How well do first-principles methods describe C18H8B2N4O4 (P-1)?

Volume: calculated: CHGNet 0.3.0+D3(BJ) (machine-learned potential) 10.54 Å³/atom; HSE06+D3(BJ) 11.43 Å³/atom; r2SCAN+rVV10 10.92 Å³/atom; rVV10 11.07 Å³/atom; r2SCAN+D3(BJ) 11.08 Å³/atom | experiment: 11.64 Å³/atom (173 K, diffraction)